DFT results

1. InGa3As4 (#25): HSEsol+SOC theoretical bandgap energy 0.7 eV; vs expt.: In0.25Ga0.75As (alloy, F-43m): band gap = 1.18 eV (film, strained on GaAs, optical measurement)
2. IrB4 (#166): HSE06 hybrid DFT theoretical bandgap energy 0.0 eV
3. Mg3TaNb2N6 (C2/m): HSE06 hybrid DFT theoretical bandgap energy 0.0 eV
4. Sn7Ge6Si3 (Pm): HSE06 hybrid DFT theoretical bandgap energy 0.0 eV
5. Ba2CaSb2 (#164): DFT-LDA (remark: doubtful: the gap is so narrow that the bands may be crossed or inverted) theoretical bandgap energy 0.1 eV
6. Y2Ag2Se3S (Cm): revTPSS theoretical bandgap energy 1.9 eV
7. Cd2Hg3STe4 (#8), -2.4% uniaxial strain along [010]: PBEsol0+SOC theoretical bandgap energy 0.7 eV
8. chalcopyrite AgGaSe2: HSE06 hybrid DFT theoretical bandgap energy 1.4 eV; vs expt.: band gap = 1.77 eV (optical transmission edge)
9. K4H2ClBr (#10), at 4 GPa: evGW0@r²SCAN theoretical bandgap energy 7.4 eV
10. Nb2MoAl (Ama2): HSE06 hybrid DFT theoretical bandgap energy 0.0 eV
11. HgZn5S3Se3 (P3m1): DFT (PBEsol) theoretical bandgap energy 0.8 eV
12. Sb2Te2Se (Immm): HISS theoretical bandgap energy 0.0 eV; vs expt.: Sb2Te2Se (R-3m): band gap = 0.34 eV (296 K, optical transmission)